At the HSE06 hybrid DFT level, YBiO3 [R3c] shows a computed band gap of 4.43 eV. Experimentally, YBiO3 (defective fluorite-type cubic, Fm-3m) has a smallest direct gap of 3.6 eV (film, spectroscopic ellipsometry and optical transmission). At the optPBE-vdW level, chalcopyrite copper indium sulfide shows a computed band gap of 0.00 eV. Measurements on it find a band gap of 1.5 eV (tetragonal, direct). At the HSE12 level, KCrS₂ (potassium chromium disulfide) [P3̄m1] shows a computed band gap of 2.72 eV. At the HSE06 hybrid DFT level, FeNb₂O₆ (iron(II) niobate) [C2/m] shows a computed band gap of 3.01 eV. Measurements on FeNb2O6 (columbite, Pbcn) find a band gap of 2.08 eV (Fe2+ to Nb5+ charge transfer). According to HSE06 hybrid DFT, Cu5Ge [Cmmm] has a computed band gap of 0.00 eV. According to HSE06 hybrid DFT, Li₂BaSrBi₂ [C2/m] has a computed band gap of 1.01 eV. At the DSH level, RbBr (rubidium bromide) [R3m] shows a computed band gap of 7.51 eV. In experiments on RbBr (Fm-3m), the band gap is 7.2 eV. According to HSE06 hybrid DFT, SnGe₂SiTe₄S₄ [P2] has a computed band gap of 1.32 eV.